Calculated properties

At the PET-OMat-S (machine-learned potential) level, Na4Mn4PAs3 in P4mm shows an average volume per atom of 18.0 Å^3/atom. According to PBEsol, In2Ga5N7 in I-4m2 (+0.8% biaxial strain in the (001) plane) has an average volume per atom of 12.5 Å^3/atom. According to PBEsol, BaSrNiAsO6 in F-43m (+3% uniaxial strain along [001]) has an average volume per atom of 11.7 Å^3/atom. At the r2SCAN level, cubic perovskite O<sub>3</sub>SnTi shows an average volume per atom of 12.0 Å^3/atom. At the PET-MAD-S 1.6 (machine-learned potential) level, Al<sub>6</sub>As<sub>3</sub>P<sub>2</sub>Sb in Cm (uniaxially strained by +0.8% along [001]) shows an average volume per atom of 23.3 Å^3/atom. According to PBEsol, ordered Sc<sub>0.5</sub>In<sub>0.5</sub>N in P4/mmm has an average volume per atom of 12.1 Å^3/atom. At the PET-MAD-S 1.6 (machine-learned potential) level, Ga2AlP3 in I-4m2 (-2.4% biaxial strain in the (001) plane) shows an average volume per atom of 19.8 Å^3/atom. According to PBEsol, ordered Si<sub>0.5</sub>Ge<sub>0.5</sub> in P6<sub>3</sub>/mmc has an average volume per atom of 21.4 Å^3/atom. According to PET-OMat-S (machine-learned potential), Fe6PtNi in P4/mmm (remark: doubtful: it relaxed to a cell whose proportions differ from the given one's by over 8%) has an average volume per atom of 12.3 Å^3/atom. According to r2SCAN, ordered LaAl<sub>1.5</sub>In<sub>0.5</sub> in Pmm2 has an average volume per atom of 25.4 Å^3/atom. In experiments on unstrained AsLa (Fm-3m), the volume is 29.09 Å³/atom (diffraction). According to rSCAN, rock-salt AsLa in Fm-3m (uniaxially strained by -0.5% along [111]) has an average volume per atom of 29.7 Å^3/atom. Measurements on AgInSe2 (I-42d) at ambient pressure find a volume of 27.27 Å³/atom (diffraction). At the PBEsol level, chalcopyrite AgInSe<sub>2</sub> (pressure: 1.5 GPa) shows an average volume per atom of 26.6 Å^3/atom. At the r2SCAN level, ordered Al<sub>0.75</sub>In<sub>0.25</sub>As in P-43m shows an average volume per atom of 24.1 Å^3/atom. According to SevenNet-0 (machine-learned potential), GeSe<sub>2</sub> in Fdd2 (+0.75% equibiaxial strain in (001)) (remark: doubtful: it relaxed to a cell whose proportions differ from the given one's by over 8%) has an average volume per atom of 36.1 Å^3/atom. In experiments on W (Im-3m), the volume is 15.85 Å³/atom (298 K, diffraction). According to r2SCAN+rVV10, W in Im-3m has an average volume per atom of 15.9 Å^3/atom. At the PBE level, FeGeSc in P-62m (moments aligned ferromagnetically) shows an average volume per atom of 16.0 Å^3/atom. At the PBEsol+D3 level, In3GaAs2Sb2 in P-4m2 shows an average volume per atom of 29.9 Å^3/atom. According to rev-vdW-DF2, CrFeI<sub>4</sub> in Cm has an average volume per atom of 31.0 Å^3/atom. At the PBE level, Al<sub>2</sub>LaLuO<sub>6</sub> in I-42m shows an average volume per atom of 10.5 Å^3/atom. According to LDA, BaAlSiH in P3m1 (-2.4% biaxial strain in the (0001) plane) has an average volume per atom of 19.5 Å^3/atom. According to GFN1-xTB (tight binding), Ga2PAs in P3m1 (P3m1 order with 17% unlike pairs) has an average volume per atom of 23.2 Å^3/atom. As measured, MnCO3 (R-3c) has a volume of 10.29 Å³/atom (295 K, diffraction). At the r2SCAN level, calcite-type MnCO3 shows an average volume per atom of 10.2 Å^3/atom. According to PBE, CoPd3Bi4 in Cmc21 has an average volume per atom of 21.3 Å^3/atom. According to PBEsol, BiNaTe<sub>2</sub> in I4<sub>1</sub>/amd has an average volume per atom of 31.4 Å^3/atom.